First-principles data

With r2SCAN meta-GGA, we obtain for ordered PbSn$_2$Te$_{0.5}$S$_{0.5}$Se$_2$ (Cmmm, #65) a cell volume per atom of 29 Å^3/atom.
With r²SCAN+SOC, we obtain for In$_2$Pd$_4$La (I4/mmm, #139) a cell volume per atom of 19 Å^3/atom.
With DFT (PBEsol), we obtain for Ir$_2$HfSc (Immm, #71) a cell volume per atom of 17 Å^3/atom.
With r²SCAN+rVV10, we obtain for HgZn2Se2Te (P3m1) a cell volume per atom of 26 Å^3/atom.
Calculations on WBaO$_4$ (P2$_1$/m, #11) with HSE06 hybrid DFT yield a cell volume per atom of 15 Å^3/atom.
Calculations on Ni$_4$Pd$_3$ (R3m, #160) with MEAM (force field) yield a cell volume per atom of 13 Å^3/atom.
Experiment gives Au2Ti (I4/mmm) a volume of 16.74 Å³/atom (diffraction). With r²SCAN+D3(BJ)-ATM, we obtain for Au$_2$Ti (I4/mmm, #139) a cell volume per atom of 17 Å^3/atom.
Calculations on BiSc$_2$SbO$_8$ (Immm, #71) with SCAN yield a cell volume per atom of 12 Å^3/atom.
With r2SCAN meta-GGA, we obtain for Ga$_5$Co$_2$La (Immm, #71) a cell volume per atom of 17 Å^3/atom.
With r2SCAN meta-GGA, we obtain for Ga$_2$Cu$_3$Pd$_4$ (P$\bar{3}$m1, #164) a cell volume per atom of 13 Å^3/atom.
Calculations on PdSrP (Amm2, #38) with MACE-MPA-0 (machine-learned potential) yield a cell volume per atom of 22 Å^3/atom.
With r2SCAN meta-GGA, we obtain for Ru$_2$TaZrBa$_4$O$_{12}$ (R$\bar{3}$m, #166) a cell volume per atom of 14 Å^3/atom.
Calculations on AlInBSb$_3$ (Imm2, #44) with r2SCAN meta-GGA yield a cell volume per atom of 27 Å^3/atom.
Calculations on CoMgIn3 (Pm-3m) with r2SCAN meta-GGA yield a cell volume per atom of 24 Å^3/atom.
Calculations on BaY2O4 (Fd-3m) with AM05 yield a cell volume per atom of 17 Å^3/atom.
With SevenNet-0 (machine-learned potential), we obtain for Ru$_4$Os$_5$As$_6$ (R3, #146) a cell volume per atom of 16 Å^3/atom.
When BiPtCuS3 (P212121) is measured, the volume is 20.32 Å³/atom (diffraction). With HSE06 hybrid DFT, we obtain for lisiguangite (BiPtCuS$_3$) a cell volume per atom of 21 Å^3/atom.
With DFT (PBEsol), we obtain for ordered Mg$_{0.875}$Hg$_{0.125}$S$_{0.25}$Te$_{0.75}$ (Pm, #6) a cell volume per atom of 31 Å^3/atom.
With MACE-MPA-0 (machine-learned potential), we obtain for Fe$_5$Cr$_3$V (Imm2, #44) a cell volume per atom of 12 Å^3/atom.
With r2SCAN meta-GGA, we obtain for GaCsO$_2$ (C2/m, #12) a cell volume per atom of 15 Å^3/atom.
Calculations on Fe5Ni3Ir3Ga (C2) with r2SCAN meta-GGA (remark: doubtful) yield a cell volume per atom of 13 Å^3/atom.
With SevenNet-0 (machine-learned potential), we obtain for Li2Ba2BiSb (Imma) a cell volume per atom of 32 Å^3/atom.
Experiment gives LuSF (R-3m) a volume of 18.72 Å³/atom (diffraction). With r2SCAN meta-GGA, we obtain for LuSF (R$\bar{3}$m, #166) a cell volume per atom of 18 Å^3/atom.
With r2SCAN meta-GGA, we obtain for BiLi$_3$ (Cmcm, #63) a cell volume per atom of 21 Å^3/atom.